DFT results

Pt₂CoFe₃ (P2/m, #10), -2.4% biaxial strain in the (010) plane
functional: EAM (force field)
volume: 12.0 A^3/atom

Cu₂EuBaSe₂F₂ (P4mm, #99), -1% biaxial strain in the (001) plane
functional: PET-OMat-S (machine-learned potential)
volume: 19.3 A^3/atom

CoPt2Ni3GeSi5 (Pmm2)
functional: GGA-PBEsol
volume: 12.6 A^3/atom

TcCsF₆ (R3̄m, #166), -1.5% biaxial strain in the (0001) plane
functional: GGA-PBEsol
volume: 17.8 A^3/atom

C₇H₄Cl₂O (P2₁, #4)
functional: CHGNet 0.3.0+D3(BJ) (machine-learned potential)
volume: 11.8 A^3/atom
measured: volume = 12.56 Å³/atom (120 K, diffraction)

K2NiF4-type Ca₂GeO₄, +1% uniaxial strain along [110]
functional: HSE
volume: 11.7 A^3/atom
measured: unstrained Ca2GeO4 (Pnma): volume = 14.46 Å³/atom (295 K, diffraction)

PtNO₂F₆ (Cmmm, #65), -0.8% uniaxial strain along [010]
functional: rev-vdW-DF2
volume: 12.9 A^3/atom

AlCuPt₂ (P2/m, #10), +2% uniaxial strain along [001]
functional: MACE-MPA-0 (machine-learned potential)
volume: 14.6 A^3/atom

HfB₁₂ (Fm3̄m, #225)
functional: LAK
volume: 7.7 A^3/atom

Pd₆Fe₅Ge (Immm, #71)
functional: r²SCAN
volume: 13.9 A^3/atom

anti-CdI2-type Ti₂O (P3̄m1, #164)
functional: mBEEF
volume: 12.2 A^3/atom

Al₅InSbAs₅ (P3m1, #156)
functional: GGA-PBEsol
volume: 24.8 A^3/atom

VWRh10 (Imm2)
functional: SevenNet-0 (machine-learned potential)
volume: 14.2 A^3/atom

Ga₂In₃BSb₆ (P3m1, #156), +1% biaxial strain in the (11-20) plane
functional: r²SCAN
volume: 30.7 A^3/atom

Pt2Mo-type Ni₂V (Immm, #71), +2.4% biaxial strain in the (001) plane
functional: HSE
volume: 11.3 A^3/atom
measured: unstrained Ni2V (Immm): volume = 11.57 Å³/atom (diffraction)

Rh₃Te₂ (R32, #155)
functional: GGA-PBEsol
volume: 19.5 A^3/atom
measured: Rh3Te2 (Cmcm): volume = 17.70 Å³/atom (diffraction)

SnAlRu₃Y (P6/mmm, #191)
functional: DFT-LDA
volume: 17.5 A^3/atom

CuLaBaS₂Se (Cmcm, #63), +3% biaxial strain in the (100) plane
functional: GGA-PBEsol
volume: 26.8 A^3/atom

Zn5Ir6Al (Immm), +1% uniaxial strain along [100]
functional: GGA-PBEsol
volume: 13.4 A^3/atom

C5FeO5 (C2/c)
functional: r²SCAN+D3(BJ)
volume: 15.0 A^3/atom
measured: volume = 16.01 Å³/atom (diffraction)

C₁₀H₄F₂O₂Se (Pnma, #62)
functional: r²SCAN+D3(BJ)
volume: 11.4 A^3/atom

Sn₂CaTe₃ (P3̄m1, #164)
functional: GGA-PBEsol
volume: 31.4 A^3/atom

Rh₂W (I4/mmm, #139)
functional: TM
volume: 14.4 A^3/atom

Ni₂Pt₂CoFe₃ (Pmmm, #47), +1.5% uniaxial strain along [100]
functional: MACE-MPA-0 (machine-learned potential)
volume: 12.8 A^3/atom